Within r²SCAN+rVV10, the etch step HCl(g) → Cl (on 1 Ta) + H (on 1 C) (HCl breaking its H-Cl bond) on bare (100) facet of TaC (cell area 1.29 nm²) is found to have a zero-point energy correction to the reaction energy, from separated reactants to product of 0.05 eV.

Within HSE06 on r²SCAN+rVV10 geometries, strontium substituted on the hafnium site at the 180° domain wall on (010) in ferroelectric Pca2_1 HfO2 (opposite tetragonal-mode signs in the two domains, no polar-layer offset (locally Pbca), q = -2, defect at nonpolar parent coordinates (0, 0, 0), 53 Å² of DW per defect) (remark: not checked against measurements; uncorrected for its images' field, which can attract the wall) is found to have a binding energy of the defect to the domain wall, positive for attraction of 0.109 eV and an absolute domain-to-domain energy difference of the defect of 0.000 eV.

Within DFT-r2SCAN, heavily doped GaAs (F-43m) with 3.12% substitution of As by S ([S] = 6.9×10²⁰ cm⁻³) (periodically repeated neutral dopants, lattice constants fixed at the undoped r2SCAN values, no SOC) (remark: the same calculation in HSE06 missed its lab check) is found to have a BM shift (undoped host, RBA, same electron density n) of 0.798 eV, a m*_opt (undoped host, rigid bands, same electron concentration) of 0.198 m0 and an unscreened plasma energy Ep for an equal density of conduction electrons in the frozen band structure of the undoped crystal of 2.19 eV.

The reaction O-H* + HfCp(NMe2)3 → O-Hf(C5H5)(NMe2)2* + HNMe2 (HfCp(NMe2)3 = (cyclopentadienyl)tris(dimethylamido)hafnium) at a full inhibitor layer of butylamine (bound by BuNH2 + OH* → C4H10N* + H2O; 4.2 per nm²) on non-crystalline HfO2 with 6.7 surface OH groups per square nanometer (in-plane cell area 1.19 nm², pressure of the gas 10 Pa) was studied in transition-state theory on optB88-vdW//r²SCAN+rVV10 (remark: not checked against measurements; a higher saddle may lie on the way; a spectator ligand has slipped on or left its metal; a surface atom is drawn up, over an unknown barrier; from a constrained structure, not a true saddle; one patch of a glass that a learned potential made; the separated products may be too high; the true top may be higher; with estimated vibrations), where its log10 of the site-normalised net rate (s⁻¹) at 150 °C, parallel reactions not considered equals -31.6, its log10 of the site-normalised net rate (s⁻¹) at 250 °C, parallel reactions not considered equals -26.9 and its log10 of the site-normalised net rate (s⁻¹) at 350 °C, parallel reactions not considered equals -23.8.

Mo(CO)6 adsorbed on a full inhibitor layer of butanoic acid (bound by nPrCOOH + OH* → C4H7O2* + H2O; 4.5 per nm²), less one molecule per cell, on non-crystalline Al2O3 with 7.2 surface OH groups per square nanometer (supercell area of 1.11 nm²) was studied in HSE06-D3(BJ)//r²SCAN+rVV10 (remark: not checked against measurements; one patch of a glass that a learned potential made; the reference layer relaxed to a lower form; the slab has a lower form), where its molecular ΔE_ads (negative for binding) equals -0.88 eV.

the gas-phase dissociation Mo(NtBu)(OH)⁺ → Mo(OH)⁺ + NtBu was studied in ωB97M-V//ωB97X-D3(BJ) (remark: not checked against measurements), where its dissociation energy D_0 equals 5.15 eV.

Within RPBE//r²SCAN+rVV10, initially bare InP(110), after adsorbing 5.4 H per nm² (1.47 nm² cell) (remark: r2SCAN+rVV10 missed its lab check on level shifts) is found to have a vacuum level offset between the modified and unmodified surfaces (modified minus unmodified), referenced to the bulk-like region of the slab of -0.27 eV.

C on Si's site next to interstitial H in alpha-quartz SiO2 (space group P3221) (charge 0, spin 1/2, about C1 symmetry, nucleus: O with 1 C at 1.33 Å and 1 Si at 1.60 Å, 1.33 Å from the atom with the most spin) was studied in PBEsol on HSE06 geometries (remark: this charge is never the stable one), where its ¹⁷O isotropic hyperfine coupling constant equals -56.6 MHz, its A_dip(¹⁷O) (A∥ = A_iso + 2A_dip) equals -15.4 MHz, its e²qQ/h for ¹⁷O equals -9.79 MHz and its local spin population from Voronoi analysis equals 0.099 electrons.

Within DFT-r2SCAN, interstitial S (S_i) in diamond (carbon) (in the energetically most favorable arrangement on its migration route) (remark: this method missed its lab check) is found to have a relaxation volume in charge state 0 of 17.3 Å3.

the electron-induced loss of a singly charged iodine cation from gas-phase BFI2 leaving neutral BFI and 2 free electrons was studied in PBE0-D3(BJ)//ωB97X-D3(BJ) (remark: not checked against measurements), where its thermochemical threshold Eth(0 K) equals 13.75 eV.

An O self-interstitial (O_i) in hexagonal lanthanum(III) oxide (q = -2) was studied in DFT-r2SCAN (remark: such values missed their lab check), where its initial-state shift in O 1s core-electron binding energy (ΔCEBE) from its perfect-crystal value, for a single atom 0.0 Å from the defect center equals -1.23 eV, its initial-state O 1s BE shift vs. the perfect crystal (avg. of 6 atoms, 2.6 Å from defect center) equals -0.23 eV, its initial-state O 1s BE shift vs. the perfect crystal (avg. of 2 atoms, 3.1 Å from defect center) equals -0.10 eV and its initial-state O 1s BE shift vs. the perfect crystal (avg. of 2 atoms, 4.6 Å from defect center) equals -0.23 eV.

Within scalar-relativistic r²SCAN, an isolated neutral S–In atom pair (lowest electronic state found, positive when In carries the partial positive charge) (remark: the basis may hold a barely bound electron too tightly) is found to have a dipole moment at a separation of 0.45 Å of -2.22 D.

an isolated neutral Al–Hg atom pair (lowest electronic state found, positive when Hg carries the partial positive charge) was studied in scalar-relativistic r²SCAN, where its dipole moment at a separation of 1.2 Å equals -0.29 D, its dipole moment at a separation of 1.3 Å equals 0.00 D, its dipole moment at a separation of 1.4 Å equals 0.21 D, its dipole moment at a separation of 1.5 Å equals 0.36 D, its dipole moment at a separation of 1.6 Å equals 0.46 D and its dipole moment at a separation of 1.8 Å equals 0.58 D.

An In atom (bonded to 6 O at 2.07 to 2.53 Å) in amorphous oxide of In and Ga in the atomic ratio 1:2 (defect-free, melt-quenched sample 1) was studied in LAK on r²SCAN geometries (remark: such values missed their lab check, which had only other elements; a learned potential made the glass), where its QCC C_Q for In-115 equals 241 MHz.

an isolated neutral S–Sb atom pair (lowest state identified, spin-unrestricted SCF) was studied in scalar-relativistic r²SCAN, where its ⟨S²⟩ at 0.25 Å equals 0.75, its ⟨S²⟩ at 0.3 Å equals 0.75, its ⟨S²⟩ at 0.35 Å equals 0.75, its ⟨S²⟩ at 0.4 Å equals 0.76, its ⟨S²⟩ at 0.45 Å equals 3.75 and its ⟨S²⟩ at 0.5 Å equals 3.75.

a free-standing (-111) film of 5 cation layers cut from monoclinic (P21/c) Hf0.5Zr0.5O2 (Hf and Zr in alternate planes, with 3 H2O taken up on each face per 44 Å² cell) was studied in r²SCAN+rVV10 (remark: not checked against measurements; sensitive to the arrangement of H; the k-mesh can miss a band edge), where its ionisation energy (mean of both faces) equals 6.16 eV, its mean of the top- and bottom-surface EAs equals 1.81 eV and its theoretical Eg (counting any surface states) equals 4.36 eV.

Within PBE0-D3(BJ)//ωB97X-D3(BJ), gas-phase dissociative attachment (e + Al(NH2)3 → NH2 + Al(NH2)2⁻) (remark: not checked against measurements) is found to have a thermochemical threshold Eth(0 K) of 3.44 eV.

An O atom (in C2F3O; bonded to C, and to Si of the surface) of reacted CF3COOH (split into OH (on Si) and C2F3O (on Ni and Si)) on bare Pnma-NiSi(010) (shortest cell edge along b) (coverage = 0.89/nm2) was studied in r²SCAN ΔSCF on r²SCAN+rVV10 geometries (remark: its lab check passed, but had no case like this; the thin slab distorts; the surface is metastable, as it has a lower form; other products may be lower), where its Fermi-referenced O 1s XPS binding energy calibrated to a single measured peak equals 531.30 eV.

Al(CH3CH(CH2)CH3)3F on Al-terminated RuAl(100) was studied in rev-vdW-DF2 (remark: this method missed its lab check), where its E_f (vs. Al(s), CH4(g), HF(g), H2(g)) equals 3.73 eV.

Within r²SCAN+rVV10 with HSE06 band edges, Ge at the Te position (Ge_Te) in 2H-molybdenum(IV) telluride (space group P6_3/mmc) (remark: a lower state may be missing; such peaks were too low in GaN) is found to have an emission peak energy for radiative hole capture in charge state -1 of 0.58 eV.

Experiment gives KHgAs (P63/mmc) a = 4.506, c = 9.976 Å (diffraction). KHgAs (space group P6_3/mmc) was studied in DFT-r2SCAN (remark: without dispersion, so weakly bound layers or chains may lie too far apart), where its unit cell dimension a equals 4.556 Å and its c equals 9.961 Å.

Within r²SCAN-D4//ωB97X-D3(BJ), gaseous Re(NMe2) (name: (dimethylamido)rhenium) (remark: not checked against measurements; includes a large, rough spin-orbit shift) is found to have a VDE of the anion of 0.73 eV.

Within LAK ΔSCF on r²SCAN geometries, an O atom (of a hydroxyl; neighbours Zn at 1.99 Å (which has 4 O), In at 2.20 Å (6 O), In at 2.27 Å (6 O); H at 1.023 Å; 1.02 Å from the defect) at interstitial H (charge -1; as a hydroxyl; nearest metals Zn at 2.0 Å, In at 2.4 Å, In at 2.7 Å, In at 2.7 Å and In at 3.0 Å) in amorphous oxide of In and Zn in the atomic ratio 1:1 (remark: a learned potential made the glass; metals trap two of the electrons, and in HSE06 such forms are almost never as stable as charge +1; without the cell's charged background, about 0.2 eV higher per unit of positive charge) is found to have a XPS chemical shift ΔEb of the O 1s level relative to its mean in the defect-free film of 0.77 eV.

Within rev-vdW-DF2, the dissociation of adsorbed cyclo[CH(SiH)CHCHCHCH] into adsorbed Cp and SiH on the Si-terminated TiSi(210) surface (lattice parameters b < c < a) (remark: this method missed its lab check) is found to have an activation energy (Ea) relative to the adsorbed reactant state of 0.61 eV.